Calculated properties

| compound | space group | case | method | remark | result | measured |
|---|---|---|---|---|---|---|
| mullite-type AlBO4Pb | - | - | r2SCAN0 | - | formation energy -2.57 eV/atom | - |
| Ca10Ge16B6O51 | Pba2 | - | DFT-PBE | - | cell parameter a 15.292 Å; b-axis length 26.684 Å; cell parameter along the c axis 4.781 Å | - |
| α-O6SrTa2 | - | - | HSE06+D3 | - | formation energy -3.14 eV/atom | - |
| L12 Rh3Zr | - | - | hybrid DFT (HSE06) | - | θD 467 K | Debye temperature = 436 K (calorimetric) |
| rock-salt NZr | - | - | optB86b-vdW | - | cell parameter a 4.576 Å | a = 4.575 Å |
| triclinic BaO7P2Zn | P-1, No. 2 | on the r2SCAN+D4 structure | DFT (r2SCAN) | - | high-frequency dielectric constant ε∞ 2.87 | - |
| ZrS3 | P21/m | - | vdW-DF3-opt2 | - | cell parameter a 5.120 Å; b-axis length 3.620 Å; cell parameter along the c axis 8.948 Å; ∠(a, c) 97.14 ° | a = 5.124, b = 3.624, c = 8.98 Å (diffraction, on the paper's own axes) |
| B19 MoPt | - | - | hybrid DFT (HSE06) | - | cell parameter a 4.447 Å; b-axis length 2.710 Å; cell parameter along the c axis 4.943 Å | a = 4.475, b = 2.729, c = 4.914 Å (on the paper's own axes) |
| orthorhombic BaF4Mn | Cmc21, No. 36 | - | HSE06, Reuss's bound, as under hydrostatic pressure | - | B0 54 GPa | - |
| austenitic GaMnNi2 | - | - | BLYP | - | magnetization M 1.03 μB per atom | saturation moment per atom = 1.05 μB |
| cubic Laves phase LaAl2 | Fd-3m | - | LAK | - | shear modulus of a randomly oriented polycrystal 50.1 GPa; aggregate Young's modulus 122 GPa; ν (polycrystalline) 0.217; elastic stiffness coefficient c11 153 GPa; elastic stiffness coefficient c12 31.4 GPa; elastic stiffness coefficient c13 31.4 GPa | C11 = 144 GPa |
| tetragonal Mn3O8Ta2 | I41/a, No. 88 | - | r2SCANh | - | calculated smallest direct gap 3.40 eV | - |
| NaCl-type BrLi | - | - | r2SCAN0 | - | εs 14.4 | static permittivity = 13.23 (293 K) |
| Na2ZnGe2S6 | Cc | - | hybrid DFT (HSE06) | it relaxed far from the starting structure | calculated smallest direct gap 3.53 eV | band gap = 3.25 eV |
| wolframite-type MgMoO4 | - | - | r2SCAN+D4 | - | formation energy -2.53 eV/atom | MgMoO4 (C2/m): formation enthalpy = -329.9 kcal/mol, or -2.384 eV/atom (298 K) |
| BaEr2CuO5 | Pnma | - | DFT (r2SCAN) | 4f moments left out | site-resolved spin magnetic moment of Cu 0.63 μB | - |
| tetragonal In3Ru | P42/mnm, No. 136 | - | HSEsol | - | formation energy -0.30 eV/atom | - |
| trigonal Bi2Cl3Cs3I6 | P-3m1, No. 164 | on the r2SCAN+rVV10 structure | HSE06 with spin-orbit coupling | - | calculated smallest direct gap 2.00 eV | band gap = 2.07 eV |
| orthorhombic BaF4Fe | Cmc21, No. 36 | - | r2SCAN+U, with HSE06's ε∞ | - | εs 10.4 | - |
| α-B4Na2O7 | P-1, No. 2 | - | hybrid DFT (HSE06) | - | calculated smallest direct gap 6.40 eV | - |
| Nb2C | Pnma | - | BEEF-vdW | - | formation energy -0.50 eV/atom | Nb2C (phase not stated): formation enthalpy = -194.97 kJ/mol (298 K) |
| NaCl-type AsYb | - | - | HSEsol | - | site-resolved spin magnetic moment of Yb 0.95 μB | ordered moment = 0.85 μB (rock salt, for Yb, earlier experiment) |
| C15 NbCo2 | Fd-3m | - | r2SCAN0 | in its own antiferromagnetic order | magnetization M 0.00 μB per atom | - |
| antifluorite Li2S | Fm-3m, No. 225 | - | HSEsol | - | calculated smallest direct gap 5.35 eV | - |